* HgGa2Se3Te (P1), Ag substituting for Hg, 1 in 5: r²SCAN substitution energy 0.83 eV
* Ag$_{4}$LaCa$_{2}$Ba (No. 166), $\mathrm{Sr_{Ba}}$ center, 1 in 4: SOGGA (remark: doubtful: it includes the strain energy of another functional's geometry) substitution energy -0.14 eV
* cubic magnesium silicide: r2SCAN+rVV10 calculated widest gap near the Fermi level 0.414 eV, calculated gap between filled and empty levels 0.414 eV; vs measured: band gap = 0.77 eV (extrapolated to 0 K)
* PtNbS$_{3}$Se (No. 6): HSE06+D3(BJ) calculated band gap 0.00 eV
* GaBaLiP$_{2}$ (100) (No. 12), 10.8 Å film: r2SCAN+D3(BJ)-ATM calculated smallest direct gap 0.830 eV
* AuSnBi (P3m1), (11-20) surface, 10.5 Å film: GGA-PBEsol mean distance to the nearest neighbour 2.821 Å, distance between the film's outermost nuclei 8.891 Å, shortest distance between two atoms 2.748 Å
* Cu$_{2}$La$_{2}$O$_{5}$ (No. 55), $\mathrm{Mo_{La}}$ center, 1 in 8: PET-MAD-S 1.6 (machine-learned potential) substitution energy 4.77 eV
* Sr2CaAu2 (P4/mbm): BLYP density of states within about 0.2 eV of the Fermi level 0.593 states/eV per atom
* Al$_{2}$CuCo (No. 225): SevenNet-0 (machine-learned potential) (remark: without LO-TO splitting) highest zone-center phonon frequency 257 cm-1
* NbTa$_{2}$TiO$_{8}$ (No. 25): r²SCAN calculated band gap 0.00 eV
* Al$_{23}$MgN$_{16}$As$_{8}$ (No. 156): r2SCAN+D3(BJ)-ATM density of states within about 0.4 eV of the Fermi level 0.069 states/eV per atom
* NbTa$_{4}$Ti$_{2}$ (010) (No. 2), 6.1 Å film: HSE density of states within about 0.2 eV of the Fermi level 0.793 states/eV per atom
* Cu$_{2}$Pd$_{3}$Mg, (10$\bar{1}$0)-oriented slab, about 7 Å thick ({211} on the underlying cubic axes), with Ni for the outermost Cu: GGA-PBEsol (remark: doubtful) spin polarisation near the Fermi level -55.40 %
* Hg$_{2}$Cd$_{2}$SSe$_{3}$ (No. 156), $\mathrm{S_{Se}}^{0}$ center (site 1 of 3), 32-atom cell, from the pure elements: r²SCAN formation energy -0.06 eV
* Ni$_{2}$SeTe$_{2}$ (001) (No. 2), 9.9 Å film: LDA calculated band gap 0.00 eV
* Al$_{2}$NiPd$_{3}$Zr$_{2}$ (11$\bar{2}$0) (No. 156), 6.3 Å film: SOGGA density of states within about 0.2 eV of the Fermi level 0.891 states/eV per atom
* CoRuY$_{2}$ (110) (No. 225), 7.1 Å film: HSE density of states within about 0.2 eV of the Fermi level 0.584 states/eV per atom, spin polarisation near the Fermi level -30.42 %, largest spin moment on one atom 1.789 μB
* Co$_{2}$Cr (010) (No. 63), 12.8 Å film: WC (remark: doubtful) net magnetic moment 0.33 μB/atom
* RbBrCl2 (P63/mmc), Te substituting for Br, 1 in 8: LDA (remark: doubtful: it includes the strain energy of another functional's geometry) substitution energy 1.35 eV
* Nb$_{2}$SrKO$_{6}$F (No. 71), $\mathrm{V_{Nb}}^{0}$ center, 44-atom cell: HLE16 net spin moment of the cell 0.999 μB, largest spin moment on one atom 0.338 μB
* AuHf$_{3}$N (No. 221): r²SCAN density of states within about 0.4 eV of the Fermi level 0.518 states/eV per atom, shear modulus (Hill average) 92.94 GPa, Young's modulus (Hill average) 239.0 GPa, elastic constant C11 350.9 GPa, elastic constant C12 103.7 GPa, elastic constant C44 76.68 GPa
* Rh5Ni4 (I4/mmm), (001) surface, 3.6 Å film: r²SCAN (remark: doubtful) density of states within about 0.2 eV of the Fermi level 1.278 states/eV per atom
* Cu$_{2}$Co$_{5}$ (No. 12): HSE (remark: doubtful: the run may have ended in a false, metastable or unconverged electronic or spin state) spin polarisation near the Fermi level -21.15 %
* Ga4Al3P7 (R3), As substituting for P (site 3 of 3), 1 in 21: r²SCAN lattice constant a 10.24 Å, lattice constant c 9.479 Å, mean distance from the doped site to its 4 nearest neighbours 2.430 Å, change in volume per atom 0.540 %